CdVO3 (cadmium vanadium oxide) in Cmcm by DFT-r2SCAN => net magnetic moment μ 0.0 Bohr magnetons per atom; vs experimental value: CdVO3 (Pnma): net moment 0.2 μB/atom (roughly, at 2 K, by SQUID magnetometry, on a polycrystal)